First-principles data

We ran GGA-PBEsol on Sn2Pb2Se2STe (space group Pmmm) and found that its Γ-point frequency of the computational cell's topmost phonon branch is 151.4 1/cm. When the francium lutetium oxide FrLuO2 (space group P63/mmc) is calculated with r2SCAN meta-GGA, the minimum optical phonon frequency ω_min at the Γ point (imaginary modes negative) is 32.83 1/cm, the mean electronic dielectric constant ε∞ is 4.148, the long-wavelength index of refraction (isotropic average) is 2.037 and the birefringence (ne − no) is -0.074. When Zr4NiCo (space group I422) is calculated with EAM (force field), the minimum optical phonon frequency ω_min at the Γ point (imaginary modes negative) is 98.87 1/cm. When the strontium tin telluride Sr4SnTe5 (space group I4/mmm) (-0.75% [001] uniaxial strain) is calculated with SG4, the cell volume per atom is 34.9 Å^3/atom. We ran r2SCAN meta-GGA on InS (space group Pnnm) (-1.2% biaxial strain in the (100) plane) and found that its E(ε) − E(0) is 1.435 meV atom⁻¹ and its average of the two in-plane principal stresses (tension taken as positive) is -0.760 GPa. When AuAlSe2 (space group R-3m) (on the lattice of AuAlS2) is calculated with GGA-PBEsol (remark: without LO-TO splitting), the top zone-centre optical mode is 451 1/cm. We ran AM05 on 9R-RuBaO3 (space group R-3m) and found that its cell volume per atom is 13.6 Å^3/atom. When it is measured, the volume is 13.78 Å³/atom (diffraction). We ran HISS on intermetallic ZrVRu2 (space group Fm-3m) and found that its minimum optical phonon frequency ω_min at the Γ point (imaginary modes negative) is 167.0 1/cm. We ran GGA-PBEsol on the lithium silver sulfide LiAgS (space group Cmme) and found that its aggregate shear-wave velocity VS is 1.697 km s⁻¹ and its Debye temperature from elastic constants is 215.3 K. When the cesium sodium lanthanum iodide CsNa2LaI6 (space group R3) is calculated with WC (remark: doubtful), the hole conductivity effective mass (directional harmonic mean) is 1.547 m₀. When the magnesium indium silicide Mg5InSi (space group P4/mmm) is calculated with HSE06 hybrid DFT (remark: doubtful: the k-mesh, or the interpolation on it, may be too coarse), the density of states within about 0.2 eV of the Fermi energy is 0.294 states/eV per atom. We ran DFT-LDA on chalcopyrite ZnSiN2 (P = 5 GPa) and found that its cell volume per atom is 9.7 Å^3/atom.